Computed values

tetragonal LiAlS2 in I-42d, #122 by r²SCAN -> lattice constant a 5.569 Å, lattice constant c 10.21 Å, density 2.056 g/cm³, mean distance to the nearest neighbour 2.305 Å
Rb2TeCl4I2 in I4/m by r²SCAN -> lattice constant a 7.742 Å, lattice constant c 10.97 Å, density 3.507 g/cm³, mean distance to the nearest neighbour 2.841 Å
orthorhombic YAgSSe in Cmm2, #35, uniaxial strain ∥ [010]: +0.75% by r²SCAN -> lattice constant a 9.180 Å, lattice constant b 9.755 Å, lattice constant c 4.157 Å, density 5.492 g/cm³, mean distance to the nearest neighbour 2.685 Å, shortest distance from Ag to its first shell of neighbours 2.647 Å
chalcopyrite CuInTe2 by HSE06 -> lattice constant a 6.250 Å, lattice constant c 12.53 Å, density 5.884 g/cm³, mean distance to the nearest neighbour 2.662 Å, shortest distance from Cu to its first shell of neighbours 2.612 Å, longest distance from Cu to its first shell of neighbours 2.612 Å; vs observed: a = 6.179, c = 12.365 Å (chalcopyrite, 298 K), density = 6.1 g/cm³ (chalcopyrite)
HgSe in Cmc21 by r²SCAN -> lattice constant a 4.374 Å, lattice constant b 7.569 Å, lattice constant c 7.150 Å, density 7.846 g/cm³, mean distance to the nearest neighbour 2.676 Å, mean distance from Hg to its 4 nearest neighbours 2.678 Å; vs observed: HgSe (sphalerite, F-43m): density = 8.239 g/cm³ (298 K, X-ray density)
tetragonal CuIn3N2S2 in P-4m2, #115 by r²SCAN -> lattice constant a 3.713 Å, lattice constant c 10.56 Å, density 5.706 g/cm³, mean distance to the nearest neighbour 2.224 Å
orthorhombic Cs2AgAs in Cmcm, #63, +3% biaxial strain parallel to (001) by r²SCAN -> lattice constant a 11.51 Å, lattice constant b 8.431 Å, lattice constant c 6.299 Å, density 4.874 g/cm³, mean distance to the nearest neighbour 3.184 Å, shortest distance from Ag to its first shell of neighbours 2.550 Å
full-Heusler TiFe2Sn by r²SCAN -> lattice constant a 5.990 Å, density 8.601 g/cm³, mean distance to the nearest neighbour 2.594 Å, mean distance from Ti to its 8 nearest neighbours 2.594 Å; vs observed: a = 6.063 Å (powder, 295 K)
tetragonal NiAgIn4 in P4/mmm, #123, pressure: 3 GPa by r²SCAN -> lattice constant a 4.367 Å, lattice constant c 6.553 Å, density 8.315 g/cm³, mean distance to the nearest neighbour 2.676 Å, shortest distance from Ni to its first shell of neighbours 2.648 Å, longest distance from Ni to its first shell of neighbours 2.648 Å
orthorhombic Li2NiO2 in Immm, #71 by r²SCAN -> lattice constant a 2.763 Å, lattice constant b 3.765 Å, lattice constant c 8.846 Å, density 3.774 g/cm³, mean distance to the nearest neighbour 1.900 Å; vs observed: a = 2.779, b = 3.743, c = 9.026 Å (diffraction, on the paper's own axes)
monoclinic ScSbO4 in C2/m, #12 by r²SCAN -> lattice constant a 13.05 Å, lattice constant b 3.918 Å, lattice constant c 6.744 Å, density 4.656 g/cm³, mean distance to the nearest neighbour 1.943 Å, β of the conventional cell 107.4 °
hexagonal ordered Si0.5Sn0.5 in P6_3mc, #186, -0.5% biaxial strain parallel to (0001) by HSE06 -> lattice constant a 4.225 Å, lattice constant c 20.86 Å, density 4.535 g/cm³, mean distance to the nearest neighbour 2.592 Å, shortest distance from Sn to its first shell of neighbours 2.591 Å, longest distance from Sn to its first shell of neighbours 2.612 Å
CaZrIr2Al in I-4m2 by r²SCAN -> lattice constant a 4.221 Å, lattice constant c 11.34 Å, density 8.920 g/cm³, mean distance to the nearest neighbour 2.719 Å
trigonal Mg2H2O3 in P-3m1, #164, uniaxial strain ∥ [11-20]: -3% by HSE06+D3 -> lattice constant a 3.037 Å, lattice constant c 7.323 Å, density 2.859 g/cm³, mean distance to the nearest neighbour 1.425 Å, shortest distance from O to its first shell of neighbours 0.956 Å, longest distance from O to its first shell of neighbours 2.163 Å
orthorhombic Mo4SiCN2 in Pmm2, #25 by PBEsol -> lattice constant a 2.944 Å, lattice constant b 5.851 Å, lattice constant c 5.189 Å, density 8.395 g/cm³, mean distance to the nearest neighbour 2.204 Å
face-centered cubic Pt by r²SCAN -> lattice constant a 3.940 Å, density 21.19 g/cm³, mean distance to the nearest neighbour 2.786 Å, shortest distance from Pt to its first shell of neighbours 2.786 Å, longest distance from Pt to its first shell of neighbours 2.786 Å; vs observed: a = 3.92 Å (fcc), density = 21.45 g/cm³ (native platinum)